When MnS (wurtzite, P63mc) is measured, the ordered moment is 5 μB (for Mn). We ran DFT (r2SCAN) on gamma-MnS (P6<sub>3</sub>mc) (spins up-down-up-down) and found that its largest spin moment on one atom is 4.235 μB and its energy relative to the parallel start is -113.6 meV per Mn atom.

When tetragonal Tl<sub>2</sub>MnSiTe<sub>4</sub> (I-42m) is calculated with DFT-PBEsol, the hole mass (harmonic mean over directions) is 0.525 m_e, the shear modulus (Hill average) is 13.07 GPa, the Young's modulus (Hill average) is 33.86 GPa, the highest zone-centre vibration of the computed cell is 333.1 cm⁻¹, the largest spin moment on one atom is 4.204 μB and the Poisson's ratio (Hill average) is 0.295.

In experiments on C14H16Cl2N2O6 (P-1) at ambient pressure, the volume is 9.91 Å³/atom (180 K, diffraction). We ran r2SCAN+D3(BJ) on triclinic C<sub>14</sub>H<sub>16</sub>Cl<sub>2</sub>N<sub>2</sub>O<sub>6</sub> (P-1) (at 0.5 GPa) and found that its volume is 9 Å³/atom.

We ran PET-MAD-S 1.6+D3(BJ) (machine-learned potential) on C6F4Br2 (P21/c) and found that its volume is 16 Å³/atom.

We ran vdW-DF-cx on trigonal ordered InTe<sub>0.5</sub>Se<sub>0.5</sub> (P-3m1) and found that its volume is 33 Å³/atom.

When monoclinic YLuTi<sub>2</sub>O<sub>7</sub> (yttrium lutetium titanium oxide) (C2) is calculated with MACE-MPA-0 (machine-learned potential), the formation energy is -3.5 eV/atom.

We ran HSE06+D3(BJ) on triclinic C<sub>7</sub>H<sub>8</sub>O<sub>2</sub>Te (P-1) (at 2 GPa) and found that its calculated smallest direct gap is 2.550 eV and its hole mass (harmonic mean over directions) is 1.540 m_e.

We ran DFT (LDA) on monoclinic CsTaI<sub>6</sub> (cesium tantalum iodide) (C2/m) (remark: doubtful: it includes the strain energy of another functional's geometry) and found that its formation energy is -1.0 eV/atom.

We ran MACE-MPA-0 (machine-learned potential) on rhombohedral CdHgZn<sub>3</sub>Se<sub>5</sub> (cadmium mercury zinc selenide) (R3m) and found that its lowest optical phonon at the zone centre (negative if imaginary) is 20.24 cm⁻¹.

We ran RPA@PBEsol on tetragonal HfFeIr<sub>2</sub> intermetallic (P4/mmm) (remark: doubtful: it includes the strain energy of another functional's geometry) and found that its formation energy is -0.6 eV/atom.

When rhombohedral Rh<sub>2</sub>Pd<sub>3</sub> intermetallic (R-3m) (at 4 GPa) is calculated with WC, the density of states within about 0.2 eV of the Fermi level is 1.720 states/eV per atom.

We ran DFT (r2SCAN) on monoclinic RuAsS (P2<sub>1</sub>) and found that its volume is 16 Å³/atom.

When hexagonal YHCl<sub>2</sub> (P6<sub>3</sub>/mmc) (+1% uniaxial strain along [1-100]) is calculated with LDA (VWN), the mean electron effective mass is 0.76 m_e.

We ran hybrid DFT (HSE06) on Li2SiTeO6 (R3) and found that its formation energy is -1.9 eV/atom.

When rhombohedral Mg<sub>3</sub>Sc<sub>2</sub>O<sub>6</sub> (magnesium scandium oxide) (R3m) is calculated with hybrid DFT (HSE06), the mean electron effective mass is 0.77 m_e.

When cubic Ba<sub>2</sub>CdSeO<sub>6</sub> (Fm-3m) is calculated with rev-vdW-DF2, the longitudinal speed of sound in a polycrystal is 5.552 km/s, the transverse speed of sound in a polycrystal is 3.093 km/s and the elastic Debye temperature is 427.0 K.

When L21 Mn<sub>2</sub>VAl is calculated with DFT (LDA), the volume is 11 Å³/atom.

When tetragonal Cs<sub>2</sub>CdTiO<sub>4</sub> (cesium cadmium titanium oxide) (I-4) is calculated with DFT (r2SCAN), the calculated band gap is 3.9 eV.

We ran DFT-PBEsol on tetragonal Mn<sub>6</sub>GaGe (manganese gallium germanide) (P4/mmm) (remark: not the ground state) and found that its density of states within about 0.2 eV of the Fermi level is 1.218 states/eV per atom, its spin polarisation near the Fermi level is 50.94 %, its largest spin moment on one atom is 1.618 μB, its magnetocrystalline anisotropy (positive for an easy axis) is 0.136 meV/atom, its magnetocrystalline anisotropy per volume (positive for an easy axis) is 1.879 MJ/m³ and its orbital moment of the most magnetic element is 0.015 μB.

We ran mBEEF on tetragonal RbAgHgS<sub>2</sub> (rubidium silver mercury sulfide) (I-4m2) and found that its mean electron effective mass is 0.24 m_e.

In the lab, unstrained BeO (hexagonal, P63mc) shows a refractive index of 1.719 (293 K). In the lab, unstrained BeO (wurtzite, P63mc) shows an exciton binding energy of 175 meV. We ran HSE06+BSE on tetragonal BeO (beryllium oxide) (P4<sub>2</sub>/mnm) (+1% biaxial strain in the (100) plane) and found that its binding energy of the lowest direct exciton is 0.719 eV, its energy of the lowest bright exciton is 8.394 eV, its onset of strong absorption (10 per μm) is 8.220 eV, its reflectance at 589 nm is 7.510 %, its refractive index at 589 nm is 1.755 and its refractive index at 193 nm is 1.959.

When In6AlAs2Sb5 (Cm) is calculated with hybrid DFT (HSE06), the calculated band gap is 0.4 eV.

When cubic LiVPtHg intermetallic (F-43m) is calculated with TM, the volume is 15 Å³/atom.

When trigonal Ti<sub>2</sub>TaS<sub>2</sub>Se<sub>4</sub> (P3m1) (on the lattice of Ti2VS2Se4) is calculated with r2SCAN+D3(BJ), the calculated band gap is 0.0 eV.